First-principles data

formula; symmetry; system; theory; remark; highest-frequency Γ mode without LO–TO splitting [cm⁻¹]; expt.
hexagonal WMoS2Se2; #187; -; SevenNet-l3i5+D3(BJ) (machine-learned potential); without LO-TO splitting; 456; -
zinc-blende ZnTe; -; -; PBE; without LO-TO splitting; 168; highest zone-centre phonon = 177 cm⁻¹ (zinc blende, single crystal, 300 K, off-resonance Raman)
trigonal ordered In0.5Ga0.5N; #156; -; PET-OMat-S (machine-learned potential); without LO-TO splitting; 621; -
Ta3Co3Ge2Si; P-6; -; SevenNet-0 (machine-learned potential); without LO-TO splitting; 336; -
Li2MnN2; P-3m1; -0.75% uniaxial strain along [1-100]; r2SCAN; without LO-TO splitting; 692; -
tetragonal SnCdS2; #123; under uniaxial strain of +1% in the [100] direction; r2SCAN; without LO-TO splitting; 192; -
MoSe2; -; freestanding sheet; PET-OMAD-S (machine-learned potential); without LO-TO splitting; 357; -
rock-salt PbSe; #225; -; PBEsol; without LO-TO splitting; 53; zone-centre TO phonon = 44 cm⁻¹ (300 K)